Within r2SCAN, La12Co6Te (space group Im-3) is found to have a calculated band-gap energy (incl. SOC) of 0.00 eV.
monoclinic Ba2B6O9(OH)4 (space group No. 4) was studied in r2SCAN, where its B0 equals 67 GPa.
Cs5AsP4S12 (space group P42/m) was studied in HSE06, where its calculated electronic band gap equals 3.07 eV.
rhombohedral BaCaPBr (space group No. 160) was studied in r2SCAN+rVV10 shifted to the HSE06 gap, where its calculated onset energy in excess of the band gap Eg equals 0.16 eV, its direct absorption onset at α = 10 μm⁻¹ equals 2.57 eV, its direct absorption coefficient at 589 nm equals 0.00 per μm and its ideal solar conversion efficiency of a 0.5 micron thick PV cell without phonon-assisted absorption equals 16.3 %.
rhombohedral Sr2Mg3Zn (space group No. 166) was studied in r2SCAN, where its occupation n_3d per Zn atom equals 10 and its occupied Zn 3d band centre relative to EF equals -7.05 eV.
Within r2SCAN+rVV10, TlCuAmSe3 (space group Cmcm) is found to have a thallium electric field gradient (Vzz) of 3.44 ×10²¹ V/m², a η of the EFG at Tl of 0.47, a copper electric field gradient (Vzz) of -0.41 ×10²¹ V/m², a η of the EFG at Cu of 0.25, an absolute value of the nuclear quadrupole coupling constant of copper of 2.19 MHz and a highest Cu NQR frequency of 1.11 MHz.
orthorhombic Sr2Pd3Au4 (space group No. 69) was studied in r2SCAN, where its occupation n_4d per Pd atom equals 9.5, its occupied Pd 4d band centre relative to EF equals -2.38 eV, its occupation n_5d per Au atom equals 9.8 and its occupied Au 5d band centre relative to EF equals -4.15 eV.
cubic CuRuO3 (space group No. 204) was studied in r2SCAN+U, where its E_form equals -1.01 eV per atom.
tetragonal LiUN2 (space group No. 141) was studied in r2SCAN shifted to the HSE06 gap, where its static refractive index n(0) equals 2.66, its ε∞ equals 7.08, its index of refraction at 589 nm equals 2.91, its long-wavelength birefringence equals 0.004, its birefringence Δn at 589 nm equals 0.092 and its direct absorption onset at α = 1 μm⁻¹ equals 2.57 eV.
tetragonal Nb2Pt9Zn (space group No. 123) was studied in r2SCAN (remark: metallic, and in good metals electrons carry most of the heat), where its B/G ratio equals 2.45, its P-wave velocity VP equals 4.65 km s⁻¹, its speed of sound (transverse waves) equals 2.39 km s⁻¹, its mean acoustic wave velocity equals 2.67 km s⁻¹, its θ_Debye equals 320 K and its κL,min equals 0.85 W m-1 K-1.
inverse spinel Zn2SnO4 (space group Imma) was studied in r2SCAN shifted to the HSE06 gap, where its static refractive index n(0) equals 1.93, its ε∞ equals 3.72, its index of refraction at 589 nm equals 1.97, its long-wavelength birefringence equals 0.036, its birefringence Δn at 589 nm equals 0.036 and its νd equals 30. Experiment gives Zn2SnO4 (Fd-3m) a refractive index of 2 and an electronic permittivity of 4.06 (film, optical reflectance).
cubic MgZrRuSn (space group No. 216) was studied in r2SCAN, where its B0 equals 137 GPa.
Within r2SCAN, monoclinic Li4BeH6 (space group No. 9) is found to have a beryllium electric field gradient (Vzz) of 0.095 ×10²¹ V/m², a η of the EFG at Be of 0.67, an absolute value of the nuclear quadrupole coupling constant of beryllium of 0.122 MHz and a highest Be NQR frequency of 0.065 MHz.
Within r2SCAN, trigonal Th2N2Se (space group No. 164) is found to have an occupation n_4p per Se atom of 4.6 and a DOS-weighted average of E − E_VBM over occupied Se 4p states of -2.08 eV.
Within r2SCAN, Ti3CPN (space group P-3m1) is found to have a shear modulus G of 152 GPa, an elastic modulus (E) of 370 GPa, a Poisson's ratio σ of 0.22, a ρ of 4.84 g/cm³, a B of 220 GPa and a universal elastic anisotropy index of 0.17.
triclinic Na4SeO5 (space group No. 2) was studied in r2SCAN, where its me* equals 0.59 m₀.
Within r2SCAN, tetragonal MgInAlO4 (space group No. 91) is found to have an elastic stiffness constant C11 of 316 GPa, an elastic stiffness constant C12 of 82.0 GPa, an elastic stiffness constant C13 of 156 GPa, an elastic stiffness constant C33 of 220 GPa, an elastic stiffness constant C44 of 120 GPa and an elastic stiffness constant C66 of 41.4 GPa.
Within r2SCAN+U+rVV10, rhombohedral Mg3NiCl8 (space group No. 166) is found to have a me* in the ab plane of 4.4 m₀ and an electron effective mass along [001] of 6.7 m₀.
monoclinic La2TcO6 (space group No. 14) was studied in HSE06, where its calculated smallest direct gap equals 1.53 eV.
Within r2SCAN, D022-scandium trialuminide is found to have a λ at the reflectance dip of 670 nm and a reflectance R(λ_dip) of 41 %.
triclinic RbSbH2Cl8 (space group No. 2) was studied in r2SCAN+rVV10, where its me* equals 4.50 m₀.
monoclinic Sr2La2CuMnO8 (space group No. 12) was studied in HSE06, where its highest Mn on-site moment magnitude within atom-centered spheres equals 2.65 Bohr magnetons and its highest Cu on-site moment magnitude within atom-centered spheres equals 0.68 Bohr magnetons.
Within r2SCAN, monoclinic FeNiP4 (space group No. 10) is found to have an iron electric field gradient (Vzz) of 8.42 ×10²¹ V/m², a η of the EFG at Fe of 0.84, a nickel electric field gradient (Vzz) of -2.44 ×10²¹ V/m², a η of the EFG at Ni of 0.63, an absolute value of the nuclear quadrupole coupling constant of nickel of 9.55 MHz and a highest Ni NQR frequency of 5.08 MHz.
monoclinic RbGa2P5O16 (space group No. 7) was studied in r2SCAN shifted to the HSE06 gap, where its static refractive index n(0) equals 1.57, its ε∞ equals 2.47, its index of refraction at 589 nm equals 1.58, its long-wavelength birefringence equals 0.010, its birefringence Δn at 589 nm equals 0.011 and its νd equals 82.